Computed values

PdPt3Si4 (P-1) (-4.5% uniaxial strain along [100]) was studied in r²SCAN, where its cell volume per atom equals 14.8 Å³/atom.
orthorhombic uranium rhodium germanide URh2Ge2 (Fmmm, No. 69) was studied in r²SCAN, where its cell volume per atom equals 17.7 Å³/atom.
Within LDA, rhombohedral strontium aluminum tin oxide SrAl2SnO6 (R32, No. 155) is found to have a cell volume per atom of 10.1 Å³/atom.
Experiment gives SnSb (Fm-3m) a volume of 28.79 Å³/atom (diffraction). Within HSE, rock-salt SnSb (Fm-3m, No. 225) is found to have a cell volume per atom of 28.5 Å³/atom.
Within GGA-PBEsol, Cu4Si2TeSe5 (Cm) is found to have a cell volume per atom of 21.1 Å³/atom.
Within EAM (force field), monoclinic Fe-Pt-Pd compound Fe4Pt3Pd2 (C2/m, No. 12) is found to have a cell volume per atom of 13.1 Å³/atom.
Within r²SCAN, monoclinic Cs2H4AsPO8 (C2, No. 5) is found to have a cell volume per atom of 15.3 Å³/atom.
CsKGe2P2 (P3m1) was studied in LAK, where its cell volume per atom equals 28.0 Å³/atom.
tetragonal Ti-Al compound Ti5Al3 (I4/mcm, No. 140) was studied in r²SCAN, where its cell volume per atom equals 16.8 Å³/atom.
Hf5Os4Co (P4/mmm) (-1.5% biaxial strain in the (001) plane) was studied in GGA-PBEsol, where its cell volume per atom equals 16.1 Å³/atom.
Within r²SCAN, tetragonal Ba2Au5Sb2As (P-4m2, No. 115) is found to have a cell volume per atom of 26.2 Å³/atom.
Within GGA-PBEsol, triclinic Sb4Te4Se3S (P1, No. 1) is found to have a cell volume per atom of 28.9 Å³/atom.
When unstrained BaNbO3 (Pm-3m) is measured, the volume is 13.18 Å³/atom (diffraction). cubic perovskite BaNbO3 (Pm-3m) (+1% biaxial strain in the (111) plane) was studied in PET-MAD-S 1.6 (machine-learned potential), where its cell volume per atom equals 14.0 Å³/atom.
Within GGA-PBEsol, monoclinic cadmium zinc mercury oxide Cd3ZnHg2O6 (C2/m, No. 12) (ordering with C2/m symmetry, 33% of pairs unlike) is found to have a cell volume per atom of 14.1 Å³/atom.
tetragonal Ba2Ag3Se2S2 (I4/mmm, No. 139) was studied in PET-MAD-S 1.6 (machine-learned potential), where its cell volume per atom equals 25.4 Å³/atom.
Within GGA-PBEsol, tetragonal Zn4Sb2S (I4/mmm, No. 139) is found to have a cell volume per atom of 21.6 Å³/atom.
Within MACE-MPA-0 (machine-learned potential), trigonal iron silicide Fe2Si (P-3m1, No. 164) is found to have a cell volume per atom of 11.0 Å³/atom.
Within SevenNet-0 (machine-learned potential), tetragonal Eu-Mg-Ag compound EuMg2Ag4 (I4/mmm, No. 139) is found to have a cell volume per atom of 21.6 Å³/atom.
Within vdW-DF3-opt1, trigonal Hf4TiSSe9 (P3m1, No. 156) is found to have a cell volume per atom of 23.7 Å³/atom.
Within PET-OMat-S (machine-learned potential), orthorhombic manganese aluminum germanide MnAl2Ge (Cmcm, No. 63) is found to have a cell volume per atom of 14.8 Å³/atom.
Within GGA-PBEsol, rhombohedral mercury cadmium sulfide HgCd3S4 (R3m, No. 160) is found to have a cell volume per atom of 25.0 Å³/atom.
Within GGA-PBEsol, tetragonal V-Pt compound V3Pt4 (I4/mmm, No. 139) is found to have a cell volume per atom of 14.3 Å³/atom.
Within rVV10, NbZrSTe3 (P3m1) is found to have a cell volume per atom of 27.3 Å³/atom.
Within rev-vdW-DF2, SnPt4S3Se7 (P3m1) (-1.5% biaxial strain in the (0001) plane) is found to have a cell volume per atom of 20.8 Å³/atom.
Measurements on C10H22MnN4O16P4 (P-1) at ambient pressure find a volume of 9.59 Å³/atom (291 K, diffraction). Within vdW-DF-C09, C10H22MnN4O16P4 (P-1) (at 7.5 GPa) is found to have a cell volume per atom of 7.4 Å³/atom.
In experiments on Ag2O (Pn-3m), the volume is 17.50 Å³/atom (diffraction). orthorhombic silver oxide Ag2O (Imma, No. 74) was studied in GGA-PBEsol, where its cell volume per atom equals 15.8 Å³/atom.
Within r²SCAN, trigonal TaCr2CN2 (P3m1, No. 156) is found to have a cell volume per atom of 9.2 Å³/atom.
Experimentally, SrMoO4 (I41/a) has a volume of 14.71 Å³/atom (diffraction). Within vdW-DF2, scheelite-type SrMoO4 is found to have a cell volume per atom of 15.7 Å³/atom.
In the lab, unstrained PuB2 (P6/mmm) shows a volume of 11.57 Å³/atom (diffraction). AlB2-type PuB2 (+3% [0001] uniaxial strain) was studied in GGA-PBEsol (remark: not the ground state), where its cell volume per atom equals 11.2 Å³/atom.
Within r2SCAN+D3(BJ), triclinic CH8N4O4S (P-1, No. 2) (pressure: 1 GPa) is found to have a cell volume per atom of 8.1 Å³/atom.
Within r2SCAN+D3(BJ), orthorhombic niobium germanide NbGe2 (Pnma, No. 62) is found to have a cell volume per atom of 16.8 Å³/atom.
orthorhombic SnCl3Br (Pmn2_1, No. 31) (pressure: 0.5 GPa) was studied in HSE06+D3, where its cell volume per atom equals 33.6 Å³/atom.